Experiment gives NbN (Fm-3m) a volume of 10.47 Å³/atom (diffraction). r2SCAN gives NbN (Fm-3m) a volume of 10.7 A^3/atom.
rev-vdW-DF2 gives PbCdS2 (P-6m2) a volume of 31.5 A^3/atom.
When Y2O3 (Ia-3) is measured, the volume is 14.87 Å³/atom (diffraction). PBEsol predicts that yttrium(III) oxide (P4₂/nnm, No. 134) has a volume of 14.7 A^3/atom.
Experiment gives unstrained S (Fddd) a volume of 25.76 Å³/atom (298 K, diffraction). TPSS predicts that sulphur (Pm3̄m, No. 221) (uniaxial strain ε = +1% along [111]) (remark: doubtful: the k-mesh, or the interpolation on it, may be too coarse) has a volume of 17.4 A^3/atom.
r2SCAN gives TaW intermetallic (Cmmm, No. 65) a volume of 16.8 A^3/atom.
PBE predicts that tantalum niobium nitride (TaNb₆N₇) (R3̄m, No. 166) has a volume of 10.8 A^3/atom.
PBE gives Nb2CN (R-3m) a volume of 11.1 A^3/atom.
PBE predicts that zinc silicon nitride (P3m1, No. 156) has a volume of 10.8 A^3/atom.
PBEsol gives magnesium cadmium zinc sulfide (MgCdZn₂S₄) (P3m1, No. 156) (biaxial ε∥ = -1%, (0001) plane) a volume of 21.1 A^3/atom.
PBE gives potassium sodium chloride (KNaCl₂) (R3̄m, No. 166) a volume of 27.4 A^3/atom.
PBEsol gives RhPtAl₂ intermetallic (P4/mmm, No. 123) a volume of 13.7 A^3/atom.
MACE-MPA-0 (machine-learned potential) gives AuAg intermetallic (Pmmn, No. 59) a volume of 18.0 A^3/atom.